Cd3Te2Se (space group #9)
functional: HSE06
theoretical least direct gap: 1.47 eV

InGeS3 (space group #162)
functional: HSE06
theoretical least direct gap: 2.82 eV
theoretical band gap with spin-orbit coupling: 2.35 eV
density: 3.57 g/cm³
energy above competing phases: 19 meV/atom

ordered Mg0.2Zn0.8Te (space group #82)
functional: HSE06
theoretical least direct gap: 2.42 eV

SrGeO3 (strontium germanate) (space group #14)
functional: HSE06
theoretical least direct gap: 5.14 eV
observed: SrGeO3 (cubic perovskite, Pm-3m): smallest direct gap = 3.5 eV

rhombohedral zinc germanate
functional: HSE06
theoretical least direct gap: 4.10 eV
observed: band gap = 4.9 eV (300 K)

Si2Se (space group #63)
functional: HSE06
theoretical least direct gap: 0.56 eV

AlSbO4 (aluminum antimonate) (space group #65)
functional: HSE06
theoretical least direct gap: 3.82 eV

La3Au3Bi4 (space group I-43d)
functional: HSE06
theoretical least direct gap: 0.80 eV

Cs3Bi7Se12 (space group Cm)
functional: HSE06
theoretical least direct gap: 1.14 eV

Ruddlesden-Popper Ca3Ti2O7
functional: HSE06
theoretical least direct gap: 4.10 eV
observed: band gap = 3.94 eV (single crystal, 300 K, optical absorption)

AgCuHgGeTe4 (space group I-4)
functional: HSE06
theoretical least direct gap: 0.21 eV

Rb2TeSe4 (space group #12)
functional: HSE06
theoretical least direct gap: 1.79 eV